Computed values

Formula & Symmetry & Case & Functional & Remark & Volume [Å³/atom] & experiment \\
\hline
Cd3HgZn4Se8 & R3m & - & PET-OMat-S (machine-learned potential) & - & 27 & - \\
monoclinic Sn$_2$HfSe$_6$ & C2/m & - & rev-vdW-DF2 & - & 26 & - \\
SrCd2YTe4 & P2/m & - & r2SCAN & - & 32 & - \\
trigonal In$_2$NiAu$_3$ & P3m1 & - & PBEsol & - & 18 & - \\
ZnHfO3 & R-3 & - & PBEsol & - & 11 & - \\
YRh2GeP & I4mm & - & HISS & - & 16 & - \\
La2Sb & I4/mmm & +3.6% biaxial strain in the (001) plane & PBEsol & - & 33 & unstrained La2Sb (I4/mmm): volume = 32.32 Å³/atom (diffraction) \\
rhombohedral Ge$_3$Sn$_4$C$_3$ & R3m & - & CHGNet 0.3.0 (machine-learned potential) & doubtful: it relaxed to a cell whose proportions differ from the given one's by over 8% & 20 & - \\
monoclinic NiCoPt$_{10}$ & P2/m & - & EAM (force field) & not the ground state & 15 & - \\
rhombohedral Zr$_2$SnSrO$_6$ & R3 & at 16 GPa & PET-OMAD-S (machine-learned potential) & - & 12 & - \\
hexagonal PdBaAs & P$\bar{6}$m2 & - & LDA & - & 25 & - \\
MnFeCo3Ni3 & P4mm & - & MACE-MPA-0 (machine-learned potential) & - & 11 & - \\
orthorhombic Ni$_4$PtPd$_2$Fe & Pmmm & - & r2SCAN & - & 13 & - \\
tetragonal CHN & - & at 3 GPa & MACE-MPA-0+D3(BJ) (machine-learned potential) & - & 9 & - \\
Sc4PtNi2Ga & R-3m & - & HSE06 & - & 17 & - \\
monoclinic TiSb$_3$P & Pm & +2% uniaxial strain along [010] & r2SCAN & - & 24 & - \\
InAl5As3P3 & P3m1 & at 6 GPa & PBEsol+D3(BJ) & - & 21 & - \\
monoclinic Mo$_5$Nb$_2$ & C2/m & +1.5% biaxial strain in the (001) plane & HISS & - & 16 & - \\
Ti3TaTl2C2 & P3m1 & - & GAM & - & 16 & - \\
tetragonal Ir$_2$YSi$_2$ & P4/nmm & -1.2% uniaxial strain along [001] & PET-OMat-S (machine-learned potential) & - & 17 & unstrained Ir2YSi2 (P4/nmm): volume = 16.12 Å³/atom (293 K, diffraction) \\
MgHgZn3Se5 & Imm2 & - & PET-MAD-S 1.6 (machine-learned potential) & - & 25 & - \\
monoclinic Zn$_2$Ni$_4$Y$_3$ & C2/m & - & HSE06 & - & 17 & - \\
monoclinic Al$_2$Ga$_4$Ca$_3$ & C2/m & - & MS-PBEl & - & 23 & - \\
Y3Ni4Sn4 & Immm & - & r²SCAN+rVV10 & - & 19 & - \\